| Formula | Space group | expt. | Method | V/N [A^3/atom] |
|---|---|---|---|---|
| ZnGa5Al6Nb3O24 | Cm, #8 | - | DFT-r2SCAN | 10.9 |
| Ba3Nb4O12 | Im-3m, #229 | - | DFT-r2SCAN | 14.0 |
| BiMnGaO5 | Pbam, #55 | - | r2SCAN+U | 11.5 |
| HfGeTe | P4/nmm, #129 | volume = 21.22 Å³/atom (diffraction) | r2SCAN+D4 | 21.2 |
| Se2S | C2, #5 | - | r2SCAN+rVV10 | 26.1 |
| vanadium monoxide | Cmcm, #63 | VO (Fm-3m): volume = 8.74 Å³/atom (diffraction) | DFT-r2SCAN | 9.7 |
| strontium metaborate | Pccn, #56 | SrB2O4 (Pbcn): volume = 12.26 Å³/atom (293 K, diffraction) | DFT-r2SCAN | 11.4 |
| SmTiN2 | Pmmn, #59 | - | DFT-r2SCAN | 13.0 |
| CaMgSn | F-43m, #216 | CaMgSn (Pnma): volume = 26.68 Å³/atom (diffraction) | DFT-r2SCAN | 30.2 |
| YZr5N4 | C2/m, #12 | - | DFT-r2SCAN | 15.1 |
| CaYIr3Ga | R3m, #160 | - | DFT-r2SCAN | 17.8 |
| Ag3Ge2Si3P6 | I-43m, #217 | - | r2SCAN+rVV10 | 18.8 |
| Na4Au2O | P4/nmm, #129 | - | DFT-r2SCAN | 17.1 |
| CaV2O4 | Fddd, #70 | CaV2O4 (Pnma): volume = 10.54 Å³/atom (diffraction) | r2SCAN+U | 12.0 |
| Fe2CoPd | Fm-3m, #225 | - | DFT-r2SCAN | 12.8 |
| RaSiI | I-4, #82 | - | DFT-r2SCAN | 45.5 |